First-principles data

GFN1-xTB (tight binding) gives InGa₅As₆ (indium gallium arsenide) (P31m) an incompressibility of 60 GPa.
HSE06 predicts that intermetallic ZrPdIn (P6₃/mmc) has an elastic-constant Debye temperature TD of 265.1 K.
DD-r2SCANH predicts that ordered Sr₀.₅Ba₀.₅O (I4₁/amd) has a computed Eg^dir of 4.745 eV.
r²SCAN gives wulfenite (PbMoO4) (I41/a) a volume per atom of 15.0 Å3/atom. Experimentally, it has a volume of 14.88 Å³/atom (diffraction).
AM05 gives intermetallic WPd₄ (R-3m) a computed electronic band gap of 0.00 eV.
PBEsol gives GaAl4N2As3 (R3m) (remark: without LO-TO splitting) a highest optical phonon frequency at Γ of 681 cm⁻¹.
PBEsol+DMFT predicts that CaFe₂Si₂ (calcium iron silicide) (I4/mmm) (uniaxially strained by -2% along [100]) has a maximum long-time d-shell magnetic moment in the paramagnetic phase of 1.159 Bohr magnetons, a largest instantaneous d-shell moment m_inst of 2.014 Bohr magnetons and a quasiparticle mass enhancement factor m*/mb of 2.577.
MVS gives Cs3TeO4Cl (P-43m) a computed electronic band gap of 4.25 eV.
MS2 predicts that VTaC₂ (vanadium tantalum carbide) (P4mm) has a DOS within ~0.4 eV of EF of 0.451 states/eV per atom.
HSE06 gives intermetallic TaNb₂Ag₆In₃ (Cmmm) a ΔEf of 0.19 eV per atom.
PBEsol gives intermetallic SrMgCu₂Zn₂ (P-3m1) a minimum optical phonon frequency ω_min at the Γ point (imaginary modes negative) of 83.28 cm⁻¹.
HSE06 gives intermetallic Ti₅Pt₃ (P-4m2) a DOS within ~0.2 eV of EF of 0.511 states/eV per atom.
PBEsol predicts that Ru₅TiSi₄ (ruthenium titanium silicide) (P4/mmm) has an elastic constant C33 of 489.5 GPa, an elastic constant C44 of 83.97 GPa, a VRH Poisson's ratio of 0.312, a polycrystalline longitudinal elastic wave velocity vl of 6.942 km s⁻¹, a polycrystalline transverse sound velocity of 3.628 km s⁻¹ and an elastic-constant Debye temperature TD of 518.1 K.
PET-OMAD-S (machine-learned potential) gives L12 TaRh3 (Pm-3m) (-2.4% uniaxial strain along [110]) a volume per atom of 14.0 Å3/atom. As measured, unstrained TaRh3 (Pm-3m) has a volume of 14.38 Å³/atom (diffraction).
rev-vdW-DF2 predicts that HgPb₄S₃Se₂ (I4mm) has a volume per atom of 26.6 Å3/atom.
r²SCAN gives AsPSr₂Zn (P2₁/m) a computed electronic band gap of 0.86 eV.
r2SCAN+D3(BJ) predicts that CdI2-type Se₂Sn ((0001) biaxial strain, ε = -1.5%) has a minimum optical phonon frequency ω_min at the Γ point (imaginary modes negative) of 122.7 cm⁻¹, a lattice thermal conductivity (κxx + κyy + κzz)/3 at 300 K of 8.249 W m-1 K-1, a 300 K lattice thermal conductivity (LTC) transverse to the c axis of 11.77 W m-1 K-1, a c-axis lattice thermal conductivity at 300 K of 1.213 W m-1 K-1 and an isotropic average of the lattice thermal conductivity tensor at 300 K in the absence of isotopic disorder of 8.437 W m-1 K-1. Experimentally, unstrained Se2Sn (P-3m1) has a thermal conductivity of 6.9 W/(m K) (single crystal, in the basal plane, 300 K, laser flash) and a thermal conductivity of 0.9 W/(m K) (single crystal, along c, 300 K, laser flash).
r²SCAN predicts that AuCs₅O₂Se (P4/mmm) has a mean electronic dielectric constant ε∞ of 3.370 and a long-wavelength refractive index n∞ averaged over polarisation directions of 1.836.
LDA gives As₂Ga₂In₂PSb (Pm) a volume per atom of 25.5 Å3/atom.
vdW-DF predicts that AuSb (gold antimonide) (Cmcm) (remark: doubtful: it relaxed to a cell whose proportions differ from the given one's by over 8%; without LO-TO splitting) has a highest optical phonon frequency at Γ of 149 cm⁻¹.
r2SCAN+D3(BJ) predicts that AsBiCs₄P₂Sr₄ (I4mm) has a hole effective mass (harmonic mean over directions) of 1.044 m0, a highest zone-center phonon frequency of the computed cell of 200.2 cm⁻¹ and an energy of mixing ΔE_mix (reference states: Cs₂Sr₂PAs and Cs₂Sr₂PBi, both in space group P4mm) of 2.628 meV/atom.
PET-OMat-S (machine-learned potential) gives Cu₃PSSe₃ (Cm) (remark: without LO-TO splitting) a highest optical phonon frequency at Γ of 380 cm⁻¹.
HSE06 predicts that CdHg₅S₄Te₂ (P3m1) has a computed electronic band gap of 0.00 eV.
vdW-DF2 gives CsRb5C2O6F2 (Pm) a ΔEf of -2.19 eV per atom.